{"formula": "Co2FeO4", "sg": "Imma", "xc": "DFT (r2SCAN)", "largest atomic moment [μB]": 3.85, "magnetisation [T]": 0.34, "lead of parallel spins over the best other order [meV per magnetic atom]": -129, "measured": "Co2FeO4 (spinel, Fd-3m): saturation moment per atom = 0.14 μB (0 K)"}
{"formula": "Th2C", "sg": "Fd-3m", "case": "no spin", "xc": "DFT (r2SCAN)", "energy of formation [eV/atom]": -0.25}
{"formula": "antiperovskite Ce3AlN", "xc": "DFT (r2SCAN)", "remark": "the magnetic order is undecided", "net moment [μB/atom]": 0.00}
{"formula": "Li5Cu2Fe5O12", "sg": "C2", "xc": "r2SCAN+U", "largest atomic moment [μB]": 3.97, "magnetisation [T]": 0.00, "lead of parallel spins over the best other order [meV per magnetic atom]": -56}
{"formula": "LiInS2", "sg": "Pna2_1", "xc": "a photovoltaic cell's simulation (drift-diffusion, with HSE06's gap and AMSET on r2SCAN's bands)", "cell efficiency under the laser at 450 nm [%]": 0.00}
{"formula": "MgMnTi2O6", "sg": "R3", "xc": "r2SCAN with spin-orbit coupling, self-consistent", "self-consistent anisotropy constant K in r2SCAN [MJ/m³]": -0.14, "self-consistent anisotropy energy per magnetic atom in r2SCAN [meV]": -0.090}
{"formula": "Cs4InI5", "sg": "P4", "xc": "r2SCAN+rVV10", "energy of formation [eV/atom]": -1.53}
{"formula": "La2MoO6", "sg": "I-42m", "xc": "G0W0 with the Bethe-Salpeter equation (from r2SCAN)", "remark": "estimated for the indirect exciton, with the direct one at 4.66 eV", "calculated optical gap by G0W0 and the Bethe-Salpeter equation [eV]": 4.43, "measured": "band gap = 3.65 eV (powder, absorption edge from reflection spectrum)"}
{"formula": "L10 PtZn", "xc": "r2SCAN+rVV10", "energy of formation [eV/atom]": -0.63}
{"formula": "chalcopyrite BeGeP2", "xc": "hybrid DFT (HSE06)", "calculated band gap [eV]": 1.61}
{"formula": "TlGaTe2", "sg": "I4/mcm", "xc": "DFT (r2SCAN)", "energy of formation [eV/atom]": -0.46}
{"formula": "TbNi12B6", "sg": "R-3m", "xc": "DFT (r2SCAN)", "shear modulus [GPa]": 105.9, "Young's modulus [GPa]": 273}
{"formula": "CaH4As2O8", "sg": "P-1", "xc": "DFT (r2SCAN)", "energy of formation [eV/atom]": -1.56}
{"formula": "RbK2Ag3P2 (0001) surface", "sg": "R-3m", "xc": "r2SCAN+rVV10", "surface energy [J/m2]": 0.40}
{"formula": "AgCuHgSnS4", "sg": "I-4", "xc": "hybrid DFT (HSE06)", "calculated least direct gap [eV]": 0.75, "calculated band gap with spin-orbit coupling [eV]": 0.73}
{"formula": "BaO3", "sg": "P-42_1m", "xc": "r2SCANh", "net moment [μB/atom]": 0.00}
{"formula": "Zn2Sn2SbP3", "sg": "C2", "xc": "r2SCAN+rVV10", "bulk modulus [GPa]": 68}
{"formula": "Cd2Ge2AsP3", "sg": "C2", "case": "(310) surface", "xc": "DFT (r2SCAN)", "remark": "may be polar", "surface energy [J/m2]": 0.77}
{"formula": "Zn4SeS3", "sg": "I-42m", "xc": "a learned potential, Reuss's bound at 300 K, on a structure that the potential relaxed and DFT didn't", "Reuss bulk modulus at 300 K by a learned potential [GPa]": 75.5}
{"formula": "LiBiCl4", "sg": "Cmmm", "xc": "hybrid DFT (HSE06)", "calculated least direct gap [eV]": 3.79}
{"formula": "CaB2C6", "sg": "Cmmm", "xc": "DFT (r2SCAN)", "bulk modulus [GPa]": 138}
{"formula": "Al2SeS2", "sg": "Cc", "xc": "r2SCAN+rVV10", "density [g/cm³]": 2.88, "cohesive energy [eV/atom]": 4.42}
{"formula": "PbLa2Br2", "sg": "P-3m1", "xc": "r2SCAN+rVV10", "net moment [μB/atom]": 0.00}
{"formula": "TiCoPt", "sg": "Cmcm", "xc": "derived from r2SCAN and from the RPA on formation and cohesion (on r2SCAN's orbitals)", "excess of the RPA's formation energy over the functional's [eV per atom]": 0.001}